Simulation summary

crystal	symmetry	system	theory	remark	result	experiment
CuIn3P2S2	P-4m2	-	the study of doping limits (r²SCAN, against HSE06's band edges)	-	n-type Fermi-level pinning position below the conduction band edge -0.20 eV; lowest Fermi level attainable by p-type doping, referenced to the VBM 0.41 eV; lower of the two doping limits, each measured into the gap from its band edge -0.20 eV	-
Ca4ZnO5	R-3m	-	r²SCAN+rVV10	-	computed energy gap 3.93 eV	-
Cd2Hf4N (331) surface	Fd-3m	-	r²SCAN+rVV10	-	surface energy per unit area 1.92 J m⁻²	-
O4PtS (110) surface	C2/c	-	DFT-r2SCAN	-	surface energy per unit area 0.29 J m⁻²	-
lambda-MnO2	-	V_O⁰, O-rich	DFT-r2SCAN	-	E_f 3.18 eV	-
As3La4	I-43d	-	r²SCAN+rVV10	-	crystal elongation from the Wulff construction 1; flatness of the Wulff polyhedron 1; surface energy weighted by Wulff facet area fractions 1.10 J m⁻²; formation energy ΔEf for a 5 nm crystallite -1.316 eV atom⁻¹; sphericity of the equilibrium crystal shape 0.97; relative area of the {100} form in the equilibrium morphology 11.9 %	-
Hg3In2Se6	R3	-	DFT-HSE06	-	net spin moment 0.00 μB per atom	-
AsPdTb (101) surface	Pnma	-	DFT-r2SCAN	-	surface energy per unit area 1.28 J m⁻²	-
weberite-type La3TaO7	Cmcm	-	r²SCAN for the defects, against the other code's G0W0 band edges	-	p-type doping limit above the G0W0 VBM 1.71 eV; n-type pinning energy below the G0W0 conduction band minimum 0.69 eV	-
BeCdGe2P4 (213) surface	I-42m	-	DFT-r2SCAN	may be polar	surface energy per unit area 0.91 J m⁻²	-
O4Y2	C2/m	V_Y⁰, Y-rich	DFT-r2SCAN	-	E_f 13.80 eV	-
Mg4O5V	I4/m	-	DFT-HSE06	-	volume per atom 9.4 Å³ per atom	-
S7Sc5	C2/m	-	the RPA on the rivals' mixture (on r²SCAN's orbitals)	-	RPA energy relative to competing phases 43 meV per atom	-
BaSrGdBiO6	P-1	-	r²SCAN+rVV10	-	modulus of rigidity (G) 63 GPa; Young's modulus (Y) 162 GPa	-
Li16Fe8GaB7O32	C2	-	DFT-HSE06	-	computed energy gap 4.25 eV	-
Ba16HfO32Sn7 (20-1) surface	C2/m	-	DFT-r2SCAN	-	surface energy per unit area 0.56 J m⁻²	-
CdCu2O4	I4_1/a	-	r²SCANh	-	net spin moment 0.00 μB per atom	-
Sr2Mg(BO3)2	C2/m	-	an estimate of Ce³⁺'s light (PBEsol ΔSCF and a learned potential's force constants)	-	estimated Ce³⁺ Stokes shift 0.63 eV; estimated FWHM of each of the two Ce³⁺ emission bands at 300 K 318 meV	-
MgSb2Te4	R-3m	-	r²SCAN+rVV10	-	formation enthalpy -0.37 eV atom⁻¹	-
CaMgO6Ti2	R3	Mg_i	r²SCAN, against HSE06's band edges	-	position of the defect's donor level below E_CBM 0.68 eV; deepest defect energy level (above the VBM or below the CBM, whichever is closer) 1.17 eV	-
ThCr2Si2-type Pd2Sb2Sr	-	-	r²SCAN+rVV10	-	volume per atom 23.4 Å³ per atom	-
Mo3Si3Ti2	I4/m	-	DFT-r2SCAN	-	formation enthalpy -0.63 eV atom⁻¹	-
cubic antiperovskite Mg3NSb	-	-	HSE06 with spin-orbit coupling where it matters, at 300 K	-	hole density-of-states effective mass (HSE06) 0.56 m₀	-
La5Sb3	P6_3/mcm	-	r²SCAN+rVV10	-	modulus of rigidity (G) 31 GPa; Young's modulus (Y) 79 GPa	-
Au2PdY	Pmmn	-	DFT-r2SCAN	-	modulus of rigidity (G) 41 GPa; Young's modulus (Y) 111 GPa	-
ordered In0.25Al0.75N (11-1) surface	Cm	-	DFT-r2SCAN	-	surface energy per unit area 1.95 J m⁻²	-
chalcopyrite AgGaSe2	-	-	r²SCAN+rVV10	-	lowest formation energy of an AB + BA antisite defect pair 1.55 eV	-
Ag3CuS2	I41/a	-	DFT-r2SCAN	-	ρ 6.50 g/cm^3; signed distance to the hull of all other phases (positive above) 13 meV per atom; crystal binding energy relative to isolated atoms 3.22 eV atom⁻¹	Ag3CuS2 (jalpaite, I41/amd): density = 6.76 g/cm³
Bi2Ca3O	Pbam	-	DFT-r2SCAN	-	modulus of rigidity (G) 20 GPa; Young's modulus (Y) 51 GPa	-
Be2GeP4Si	I-4	-	derived from HSE06, and from the study of doping limits (r²SCAN, against HSE06's band edges)	-	Fermi energy range ΔEF between the two doping limits 2.01 eV	-
Ga3O6Sc	R3	-	r²SCAN+U	-	formation enthalpy -2.57 eV atom⁻¹	-
Ir2OsTe8	P-1	-	r²SCAN+rVV10	-	net spin moment 0.00 μB per atom	-